DFT results

With r2SCAN+rVV10, we obtain for intermetallic Mn₂CoAl (F-43m) ((110) biaxial strain, ε = -1.5%) (remark: doubtful: the run may have ended in a false, metastable or unconverged electronic or spin state) a cell volume per atom of 12.5 Å^3/atom.
With PET-OMat-S (machine-learned potential), we obtain for intermetallic YZn₂Al₂ (I4/mmm) a cell volume per atom of 18.6 Å^3/atom.
Calculations on Nb3HfCN3 (I4mm) with MACE-MPA-0 (machine-learned potential) yield a cell volume per atom of 11.3 Å^3/atom.
Calculations on Si (Ia-3) (-0.8% biaxial strain in the (001) plane) with B1WC yield a cell volume per atom of 17.7 Å^3/atom. Experiment gives unstrained Si (Ia-3) a volume of 18.26 Å³/atom (diffraction).
Calculations on Hf₂PtS₅Se (P3m1) (uniaxial [1-100] strain of +1%) with PET-MAD-S 1.6+D3(BJ) (machine-learned potential) yield a cell volume per atom of 21.5 Å^3/atom.
Calculations on intermetallic TaCoRh (C2/m) ((001) biaxial strain, ε = -1%) with hybrid DFT (HSE06) yield a cell volume per atom of 13.5 Å^3/atom.
With PET-OMat-S (machine-learned potential), we obtain for intermetallic Ag₃Al (Pm-3m) a cell volume per atom of 17.1 Å^3/atom.
Calculations on intermetallic Zr₂RhHg (P4/mmm) with DFT (LDA) yield a cell volume per atom of 18.3 Å^3/atom.
Calculations on In4Co4BiSb3 (P-43m) with DFT-PBEsol yield a cell volume per atom of 19.5 Å^3/atom.
With PET-OMat-S+D3(BJ) (machine-learned potential), we obtain for Sb3AlSe2S2Te2 (Cm) a cell volume per atom of 26.5 Å^3/atom.
With DFT-PBEsol, we obtain for Pb₅S₂Se₃ (I4/mmm) a cell volume per atom of 27.3 Å^3/atom.
With HSE06+D3(BJ), we obtain for 1T-tantalum(IV) sulfide (P-3m1) a cell volume per atom of 18.0 Å^3/atom. When TaS2 (Fmm2) is measured, the volume is 35.06 Å³/atom (diffraction).
Calculations on magnesium mercury telluride (MgHgTe₂) (P3m1) with WC yield a cell volume per atom of 34.4 Å^3/atom.
With DFT-PBEsol, we obtain for aluminum diboride (P6/mmm) (uniaxial [0001] strain of +0.5%) a cell volume per atom of 8.5 Å^3/atom.
Calculations on TaNbAsP₃ (P1) with DFT (r2SCAN) yield a cell volume per atom of 16.6 Å^3/atom.
Calculations on HfVGa (Imma) with hybrid DFT (HSE06) yield a cell volume per atom of 16.5 Å^3/atom.
With MS1, we obtain for lithium barium calcium phosphide (Li₂BaCaP₂) (P-3m1) a cell volume per atom of 22.1 Å^3/atom.
Calculations on sodium silver platinum chloride (NaAgPtCl₆) (P312) with DFT-PBEsol yield a cell volume per atom of 24.9 Å^3/atom.
Calculations on intermetallic PtCuAl₂ (Cmme) with DFT (r2SCAN) yield a cell volume per atom of 13.7 Å^3/atom.
With hybrid DFT (HSE06), we obtain for YSi2 (P6/mmm) (+1.6% uniaxial strain along [0001]) a cell volume per atom of 19.0 Å^3/atom. In experiments on unstrained YSi2 (P6/mmm), the volume is 17.71 Å³/atom (diffraction).
With PET-MAD-S 1.6 (machine-learned potential), we obtain for strontium arsenide (P-3m1) (remark: doubtful: it relaxed to a cell whose proportions differ from the given one's by over 8%) a cell volume per atom of 33.7 Å^3/atom.
With GAM, we obtain for Sr₄SbAs (Cmcm) a cell volume per atom of 37.6 Å^3/atom.
With DFT-PBEsol, we obtain for strontium nickel silicide (Sr₂NiSi₃) (Pmm2) a cell volume per atom of 21.6 Å^3/atom.
With hybrid DFT (HSE06), we obtain for cubic scandium mononitride ((110) biaxial strain, ε = +3%) a cell volume per atom of 11.9 Å^3/atom. Experimentally, unstrained ScN (Fm-3m) has a volume of 10.94 Å³/atom (diffraction).
Calculations on copper metasilicate (Pmma) with r2SCAN+D3(BJ) (remark: not the ground state) yield a cell volume per atom of 11.2 Å^3/atom. In the lab, CuSiO3 (R-3) shows a volume of 15.50 Å³/atom (diffraction).
Calculations on intermetallic YScCu₆ (P4/mmm) with DFT-PBEsol yield a cell volume per atom of 14.6 Å^3/atom.
Calculations on intermetallic SrCaLa₂Pt (P4/mmm) with hybrid DFT (HSE06) yield a cell volume per atom of 39.6 Å^3/atom.
Calculations on copper gallium tin selenide (CuGaSnSe₄) (I-4) with hybrid DFT (HSE06) yield a cell volume per atom of 25.4 Å^3/atom.
Calculations on barium zirconium oxide (Ba₆ZrO₈) (Fm-3m) with DFT-PBEsol yield a cell volume per atom of 20.3 Å^3/atom.
With hybrid DFT (HSE06), we obtain for intermetallic LuPb (Cmcm) a cell volume per atom of 27.7 Å^3/atom.
Calculations on Al5PAs3Sb (R3m) with GFN1-xTB (tight binding) yield a cell volume per atom of 22.3 Å^3/atom.
With hybrid DFT (HSE06), we obtain for PtMn (P4/mmm) (+1.6% uniaxial strain along [001]) a cell volume per atom of 15.3 Å^3/atom. Measurements on unstrained PtMn (P4/mmm) find a volume of 13.79 Å³/atom (diffraction).